PBEsol gives Li₂CuSi (space group No. 216) an intrinsic resistivity at 300 K of 6.4 μΩ cm.
a learned potential, harmonic, on a structure that the potential relaxed and DFT didn't gives Re3SnAs6 (space group R-3m) (element: Sn) a MLIP-predicted lowest ω_opt(Γ) (< 0 if imaginary) of 75 1/cm, a highest Γ-point phonon frequency without LO-TO splitting (machine-learning potential) of 274 1/cm, a MLIP-predicted frequency of the softest cell-doubling mode (negative for an unstable mode) of 70 1/cm, an imaginary soft-mode frequency from an ML potential (most negative value, 0 if none) of 0 1/cm, a maximum phonon frequency (machine-learning potential) of 283 1/cm and an average vibrational frequency calculated with a machine-learned force field of 188 1/cm.
Experimentally, CuSe (P63/mmc) has a volume of 19.31 Å³/atom (diffraction). r2SCAN gives copper(II) selenide (CuSe) (space group No. 216) a volume per atom of 20.1 Å3/atom.
r2SCAN+rVV10 predicts that SnBrF (space group Cmcm) has a lowest Γ-point optical vibrational wavenumber of -76 1/cm and a max. Gamma-point phonon frequency (incl. LO/TO splitting) of 386 1/cm.
r2SCAN+rVV10 predicts that LaPaN2Se (space group P4mm) has a computed band gap Eg of 2.33 eV.
r2SCAN gives potassium tetrachloroiodate (KICl₄) (space group No. 140) a computed Kane energy parameter of the lowest vertical band-to-band transition of 0.00 eV.
PBEsol gives SrLa₄Ti₄O₁₅ (space group No. 150) a ρ of 6.20 g/cc.
linear response in PBEsol predicts that ThTc₂ (space group No. 194) has an electron-phonon coupling constant λ of 0.71.
r2SCAN predicts that PmTaO4 (space group P21/c) (remark: without LO-TO splitting) has a top zone-centre optical mode of 863 1/cm.
r2SCAN gives CoCr₂N₃ (space group No. 156) a largest atomic magnetic moment of 2.08 Bohr magnetons, a μ_0M_s of 0.00 T, a magnitude of the spin polarisation of the Fermi-level density of states of 0.0 % and an energy gain of the FM state over the most stable alternative spin configuration of -149 meV per magnetic atom.
r2SCAN, from the Fermi surface predicts that epsilon-titanium monoxide has a mean plasma frequency of 1.92 eV.
DD-RSH-CAM with spin-orbit coupling gives GeSeS (space group Cc) an offset of the lowest direct gap above the band gap calculated with DD-RSH-CAM of 0.12 eV.
r2SCAN, of the electrons alone, at long wavelengths predicts that Ba2PbZrO6 (space group R32) has an index of refraction (n) of 2.234 and an optical birefringence of 0.030.
r2SCAN+rVV10 predicts that CdBr2 (space group Pnnm) has a net spin moment of 0.00 Bohr magnetons per atom.
r2SCAN gives MgPb₃ (space group No. 221) a net spin moment of 0.00 Bohr magnetons per atom.
DD-r2SCANH with spin-orbit coupling gives germanium diiodide (GeI₂) (space group No. 62) an excess of the smallest direct bandgap over the fundamental bandgap at the DD-r2SCANH level of 0.05 eV.
GW (G₀W₀@r2SCAN) gives CaIn2P2 (space group P63/mmc) (start: r²SCAN) a computed band gap Eg of 1.28 eV.
PBE gives Sc₃P (space group No. 62) a ρ of 3.34 g/cc, a signed distance to the hull of all other phases (positive above) of -6 meV atom⁻¹, a cohesive energy of the solid of 4.78 eV per atom and a DOS at the Fermi level of 0.83 per eV per atom.
HSE06 with spin-orbit coupling predicts that Ca₆SiN₂Se (space group No. 65) has a computed band gap Eg of 0.93 eV.
PBE gives ZrNiGeSi₂ (space group No. 65) a computed band gap Eg of 0.00 eV.
r2SCAN predicts that Sr2TiGe2O8 (space group P4bm) has a volume per atom of 14.8 Å3/atom.
HSE06 gives Ba₂B₃S₆I (space group No. 155) a computed direct gap Eg^dir of 4.06 eV, a computed band gap including spin-orbit coupling of 3.85 eV, a ρ of 2.99 g/cc and a signed distance to the hull of all other phases (positive above) of 16 meV atom⁻¹.
r2SCAN predicts that CdInPS (space group No. 31) has an electron band mass of 0.12 m0.
r2SCAN gives sodium thioarsenate (Na₃AsS₄) (space group No. 161) a net spin moment of 0.00 Bohr magnetons per atom.
r2SCAN gives 2H-LiTaS₂ a ρ of 6.65 g/cc, a signed distance to the hull of all other phases (positive above) of 40 meV atom⁻¹ and a cohesive energy of the solid of 5.27 eV per atom.
r2SCAN+rVV10 gives CaAlSiH (space group No. 156) a volume per atom of 17.3 Å3/atom.
r2SCAN gives calcium pyrovanadate (Ca₂V₂O₇) (space group No. 12) (remark: without LO-TO splitting) a top zone-centre optical mode of 934 1/cm.
HSE06 predicts that Bi₂AlSe₄Br (space group No. 12) has a computed direct gap Eg^dir of 2.01 eV.
r2SCAN+rVV10 predicts that BaAg2Te2 (space group P-3m1) has an electron band mass of 0.16 m0.
r2SCAN+rVV10 predicts that Sc₂HfSe₄ (space group No. 12) has a bandwidth of hyperbolic dispersion of 0.00 eV, a CIELAB chroma C*ab of 14, a CIELAB lightness of 51, an a* (CIE 1976 L*a*b*) of 7, a b* of -13 and a planar-surface αs of 64 %.
PBEsol predicts that ScZrB2C (space group R3m) has a phonon-limited resistivity along the most conductive direction at room temperature of 14.67 μΩ cm, a maximum-to-minimum directional resistivity ratio of 1.22, a phonon contribution to the electrical resistivity at 77 K (Ziman formula) of 0.64 μΩ cm, a phonon-limited temperature coefficient of resistivity α (300 K) of 0.53 % per K, a Drude relaxation time at room temperature of 15.9 fs and a PBEsol plasma energy of 4.44 eV.
r2SCAN+rVV10 predicts that K₂In₂Al₃F₁₃ (space group No. 12) has a formation energy from the elements of -3.34 eV per atom.